Simulation summary

Within HSE06@PBE, defect chalcopyrite ZnGa₂Te₄ (cell parameters taken from CdGa₂Te₄) is found to have a calculated direct gap Eg,dir of 1.702 eV. In experiments on unstrained ZnGa2Te4 (defect chalcopyrite, I-4), the band gap is 1.35 eV (298 K, structure assignment uncertain).

NiAs-type IrSn was studied in DFT-PBEsol, where its ρab (phonon-limited, 300 K) equals 7.886 μΩ cm, its c-axis electron-phonon resistivity at 300 K equals 17.08 μΩ cm, its total EPC strength λ equals 0.335 and its electronic mean free path at T = 300 K equals 12.12 nm.

wurtzite BP was studied in PET-OMAD-S (machine-learned potential), where its volume equals 12 A^3/atom. In the lab, BP (F-43m) shows a volume of 11.68 Å³/atom (diffraction).

AlBAs₂ (P-4m2) was studied in DFT-PBE, where its volume equals 19 A^3/atom.